First-principles data

Calculations on a film, in (001) orientation, of Sc₂InN₃ (scandium indium nitride) (about 10 Å thick ({110} on the underlying cubic axes)) with r²SCAN yield a calculated band gap of 0.96 eV. With HSE06@PBE, we obtain for the (010) face of barium disulfide (BaS₂) [C2/c] (7.2 Å film) a calculated band gap of 2.18 eV. In experiments on BaS2 (C2/c), the band gap is 2.72 eV (nanostructure, diffuse reflectance).